First-principles data

β-Li3VO4; Boltzmann equation in r2SCAN; average lattice thermal conductivity at room temperature (r2SCAN) 16.4 W m⁻¹ K⁻¹
Ca6ZrO8 in Fm-3m; r2SCAN (remark: without LO-TO splitting); highest-frequency Γ mode without LO–TO splitting 608 cm⁻¹
Hf2SeS5 in Pm; derived from a calculation of effective masses (r2SCAN on HSE06+D3's structure, without spin-orbit coupling); smallest electron effective mass parallel to the layers from r²SCAN 0.07 m₀; in-plane electron effective mass anisotropy m*_max/m*_min (r2SCAN) 661.3
orthorhombic VCr2C2 in Cmcm; r2SCAN; largest local moment 1.83 μB; volume magnetization μ0M 0.00 T; magnitude of the spin polarisation P at the Fermi energy 0.0 %; magnetic energy difference ΔE = E_other − EFM (lowest-energy other order) -117 meV per magnetic atom
tetragonal PtThTe in P4/nmm; r2SCAN; volume per atom 26.5 A^3/atom
monoclinic In4GeSiS4 in P2_1/m; HSE06; volume per atom 27.8 A^3/atom
cubic NH4GaHBr3 in P2_13; HSE06+D3; volume per atom 20.1 A^3/atom
orthorhombic TlCuHfS3 in Cmcm; r2SCAN+rVV10; frequency of the lowest-lying optic mode at the zone centre 33 cm⁻¹; top of the phonon spectrum at Γ with the LO–TO correction applied 353 cm⁻¹
TiNiSi-type LaPtSn; r2SCAN, from the Fermi surface; mean plasma energy ħω_p 2.98 eV
tetragonal Rb2HfI6 in P4/mnc; r2SCAN+rVV10; largest principal effective mass of holes 1.69 m₀; energy separation between the highest and second-highest valence bands at the VBM k-point 0.00 eV; minimum interband spacing to the next-higher band over near-edge electron states 0.00 eV; smallest energy separation to the next band among states near the valence band maximum 0.00 eV; magnitude of the exchange splitting of the conduction band edge 0.00 eV; splitting between the spin-up and spin-down valence band maxima 0.00 eV
hexagonal ZnIn2S4 in P6_3mc; HSE06+D3; volume per atom 22.1 A^3/atom; vs experiment: volume 22.63 Å³/atom (diffraction)
tetragonal MnRuAs in P4/nmm; r2SCAN; largest local moment 3.95 μB; volume magnetization μ0M 0.00 T; magnitude of the spin polarisation P at the Fermi energy 0.0 %; magnetic energy difference ΔE = E_other − EFM (lowest-energy other order) -47 meV per magnetic atom; vs experiment: MnRuAs (P-62m): net moment 1.32 μB/atom (from the saturation magnetisation)
cubic NpB6 in Pm-3m; r2SCAN; largest local moment 3.79 μB; volume magnetization μ0M 0.00 T; magnitude of the spin polarisation P at the Fermi energy 0.0 %; magnetic energy difference ΔE = E_other − EFM (lowest-energy other order) -252 meV per magnetic atom
orthorhombic LuTeCl in Pmmn; DD-r2SCANH with spin-orbit coupling; calculated band gap Eg 2.13 eV
hexagonal ScMoB4 in P6/mmm; r2SCAN; volume per atom 9.2 A^3/atom
rhombohedral ThCl2 in R-3m; r2SCAN+rVV10; crystallographic density Dx 6.47 g/cm3; E_coh 5.11 eV/atom; N(EF) 0.429 per eV per atom